(010)-oriented PdNiGeSi surface in Pmn2₁, #31, d_slab = 10.9 Å / DFT (PBEsol) / theoretical band gap 0.00 eV
Co, film with its surfaces parallel to the (0001) planes, ca. 10 Å thick / DFT (PBEsol) / theoretical band gap 0.00 eV
(10-10)-oriented wurtzite AlN surface, d_slab = 13.5 Å / HSE06+D3(BJ)-ATM / theoretical band gap 3.94 eV [experimental value: bulk AlN (wurtzite, P63mc): band gap = 6.3 eV (298 K)]
HfSTe, sheet / hybrid DFT (HSE06) (remark: doubtful: the result may owe much to the strain of another method's geometry) / theoretical band gap 0.25 eV
(010)-oriented ordered GaAs₀.₅P₀.₅ surface in Cm, #8, d_slab = 11.7 Å / DFT (PBEsol) / theoretical band gap 1.20 eV [experimental value: bulk GaAs0.5P0.5 (alloy, F-43m): band gap = 2.05 eV]
(110)-oriented rocksalt PbSe surface, d_slab = 8.8 Å / WC / theoretical band gap 1.11 eV [experimental value: bulk PbSe (Fm-3m): band gap = 0.27 eV (powder, diffuse reflectance)]
(001)-oriented gamma-SnF₂ surface in P4₁2₁2, #92, d_slab = 8.2 Å / HSE06@PBE / theoretical band gap 4.55 eV
ZnCdHfSnO₆ in R3, #146 / DFT (PBEsol) / theoretical band gap 2.21 eV
ordered TiS₀.₅Te₁.₂₅Se₀.₂₅, freestanding sheet / HSEsol / theoretical band gap 0.00 eV
KCrF3 in C2/m / DFT-LDA / theoretical band gap 0.21 eV
Se₂S in C2, #5 / DFT-LDA / theoretical band gap 0.58 eV
GaAlO₃ in R3, #146 / DFT-LDA / theoretical band gap 3.97 eV [experimental value: GaAlO3 (alloy, R-3c): band gap = 6.45 eV (film, XPS energy-loss onset)]
In3P2As in P3m1 / DFT (PBEsol) / theoretical band gap 0.44 eV
CoRu in R-3m, #166 / DFT-LDA / theoretical band gap 0.00 eV
(100)-oriented ordered Zr₀.₅Ti₀.₅O₂ surface in I-4m2, #119, d_slab = 3.9 Å / DFT (PBE) / theoretical band gap 3.54 eV [experimental value: bulk Zr0.5Ti0.5O2 (alloy, Pbcn): band gap = 3.65 eV (diffuse reflectance at room temperature)]
InGaN2 in P3m1, (11-20) surface, 5.1 Å film / DFT (PBE) / theoretical band gap 0.55 eV [experimental value: In0.5Ga0.5N (alloy, wurtzite, P63mc): band gap = 1.75 eV (film, 295 K, optical absorption)]
TlGa₃Ge₄Te₄ in Cm, #8, freestanding sheet, thickness of 2 layers / PBE0+D3(BJ) (remark: doubtful: the step to a band edge, which was taken from another method's bands, may not hold here) / theoretical band gap 1.09 eV
hcp Zn in P63/mmc / rSCAN / theoretical band gap 0.00 eV [experimental value: band gap = 0 eV (a metal, no gap)]
(10-10)-oriented LiAuF₆ surface in R-3, #148, d_slab = 5.8 Å / HSE06@PBE / theoretical band gap 2.88 eV
wurtzite GaN / DFT (PBE) / theoretical band gap 2.05 eV [experimental value: band gap = 3.4 eV (wurtzite, at Γ)]
ZrPtS2Se2 in Pm, sheet, 2 layers / HSE06@PBE / theoretical band gap 0.95 eV
(100)-oriented TiNbO₄ surface in Cmmm, #65, d_slab = 10.0 Å / WC / theoretical band gap 0.00 eV
AgPb₄O₄Cl in P4/n, #85 / rev-vdW-DF2 / theoretical band gap 2.17 eV
(11-20)-oriented 2H delafossite AgCoO₂ surface, d_slab = 7.1 Å / DFT (r2SCAN) / theoretical band gap 0.27 eV